compound & space group & system & theory & remark & result & observed \\
\hline
Ru$_{3}$Rh & Pm$\bar{3}$m & - & PBEsol & doubtful & ΔH$_{mix}$ from the Fm$\bar{3}$m end members Ru and Rh -10.87 meV per atom & - \\
NiCuAl & I4mm & (110) face, 10.3 Å film & MACE-MPA-0 (machine-learned potential) & - & surface energy σ 1.41 J m⁻² & - \\
MgI2 & - & sheet & PBEsol & - & E$_{vac}$ − E$_{VBM}$ 6.38 eV & - \\
GeBi2Te4 & R-3m & sheet, 1 layer & rev-vdW-DF2 & - & cleavage energy 0.33 J m⁻² & - \\
MgIn$_{5}$ & P$\bar{6}$2m & (10$\bar{1}$0) face, 10.1 Å film & PBE & - & nearest-neighbor distance averaged over all atoms 3.230 angstrom; distance between the top and bottom atomic planes of the slab 8.053 angstrom; min. internuclear distance 3.194 angstrom & - \\
ordered SnS$_{0.2}$Se$_{1.8}$ & P3m1 & - & PBE+D3(BJ) & - & a-axis length 3.824 angstrom; cell length c 29.93 angstrom & - \\
ordered In$_{0.5}$Ga$_{0.5}$S & R3m & 2D form, 2 layers & PBE+D3(BJ) & doubtful & E$_{vac}$ − E$_{VBM}$ 5.69 eV & - \\
Al$_{5}$GaN$_{6}$ & P31m & - & MACE-MPA-0 (machine-learned potential) & - & heat of formation -1.31 eV atom⁻¹ & - \\
RbO & Immm & (100) surface, 12.5 Å film & HSE06@PBE & - & computed energy gap 2.44 eV & - \\
CoPI & Pca2$_{1}$ & - & MACE-MPA-0 (machine-learned potential) & doubtful: it includes the strain energy of another functional's geometry & heat of formation -0.09 eV atom⁻¹ & - \\
HfSnS$_{2}$Se$_{2}$ & Pm & - & PBE+D3(BJ) & - & a-axis length 5.985 angstrom; length of lattice vector b 3.667 angstrom; cell length c 6.542 angstrom; mass per unit volume 6.007 g/cc; nearest-neighbor distance averaged over all atoms 2.579 angstrom; conventional unit cell angle β 90.87 deg & - \\
Sr$_{2}$HfO$_{4}$ & Pbam & (010) face, 5.2 Å film & PBE & - & computed energy gap 2.44 eV & - \\
ZrSe$_{2}$ & P2$_{1}$/c & tantalum-on-zirconium substitution (Ta$_{Zr}$), 12.5% Ta & r2SCAN & - & computed largest energy gap near the Fermi level 0.347 eV; computed energy separation between the highest filled and lowest empty states 0.000 eV & undoped ZrSe2 (P-3m1): optical gap = 1.2 eV (nominal composition, actually Se-deficient, optical measurements) \\
InSbSe$_{3}$ & R3m & - & HSE06 & - & computed direct band gap 0.716 eV & InSbSe3 (Pnma): band gap = 0.92 eV (optical measurement) \\
KLaTi2O6 & I-42m & (100) surface, 5.5 Å film & SevenNet-0 (machine-learned potential) & - & surface energy σ 0.53 J m⁻² & - \\
Pb2Si4C3Ge3 & Cm & - & PET-OMat-S (machine-learned potential) & - & cell volume per atom 17.3 Å³/atom & - \\